| compound | symmetry | system | experimental value | method | remark | result |
|---|---|---|---|---|---|---|
| Ca4ZnO5 | I4 | - | - | GGA-PBEsol | - | stiffness matrix element C33 183.3 GPa; stiffness matrix element C44 70.93 GPa; polycrystalline Poisson's ratio ν (Hill average) 0.257; aggregate compressional wave velocity VP 7.176 km s⁻¹; aggregate shear-wave velocity VS 4.106 km s⁻¹; θD^el 580.3 K |
| skippenite (Bi2Se2Te) | - | - | highest zone-centre phonon 159 cm⁻¹ (rhombohedral tetradymite-type, 300 K, polarised micro-Raman) | optB86b-vdW | without LO-TO splitting | top zone-centre optical mode 165 cm⁻¹ |
| Ta2NbIr | Fm-3m | - | - | r²SCAN | - | lowest zone-centre optic mode frequency (negative when imaginary) 144.5 cm⁻¹ |
| Mg4PdTl | I422 | - | - | HSE | - | E_form -0.27 eV per atom |
| stannite-type Cu2HgSiTe4 | - | - | - | revTPSS | doubtful: it includes the strain energy of another functional's geometry | E_form -0.02 eV per atom |
| RhAsTe | Pmn21, no. 31 | - | - | r²SCAN-L | - | computed E_gap 0.00 eV |
| ScNiF6 | R-3, no. 148 | at 6 gigapascals | - | PET-OMat-S (machine-learned potential) | - | lowest zone-centre optic mode frequency (negative when imaginary) 142.6 cm⁻¹ |
| Ta4GaGeC2 | P-6m2, no. 187 | - | - | GGA-PBEsol | - | electrical resistivity at 300 K 18.5 uOhm cm |
| CoNi2Cu | P4/mmm, no. 123 | constrained to the CoPt2Cu lattice | - | SevenNet-0 (machine-learned potential) | without LO-TO splitting | top zone-centre optical mode 162 cm⁻¹ |
| Mg3HgZn2Te6 | P3m1 | - | - | DD-r²SCANH | - | computed E_gap 1.89 eV |
| KLuTe2 | R-3m, no. 166 | - | - | WC | - | conduction-band effective mass 0.44 mₑ |
| NaSrGaF6 | P312, no. 149 | - | - | PET-MAD-S 1.6 (machine-learned potential) | - | stiffness matrix element C44 37.35 GPa; polycrystalline Poisson's ratio ν (Hill average) 0.325; aggregate compressional wave velocity VP 4.959 km s⁻¹; aggregate shear-wave velocity VS 2.526 km s⁻¹; θD^el 345.2 K |
| TaNb2Mo2Rh | I4mm, no. 107 | at 16 gigapascals | - | r²SCAN | - | DOS within ~0.4 eV of EF 0.607 states/eV per atom |
| LuInB2O6 | R-3, no. 148 | - | - | GGA-PBEsol | - | lowest zone-centre optic mode frequency (negative when imaginary) 119.3 cm⁻¹; mean electronic dielectric constant ε∞ 3.634; n_avg (long-wavelength limit, mean over directions) 1.906; linear birefringence (e-ray index minus o-ray index) -0.109 |
| NaLa2TaO6 | P21/c | +1% uniaxial strain along [100] | - | GGA-PBEsol | - | mean atomic volume 13.7 Å³ per atom |
| Cs2Ga2As2O | C2/m | +4.5% shear strain between [100] and [010] | - | HSE | without LO-TO splitting | top zone-centre optical mode 648 cm⁻¹ |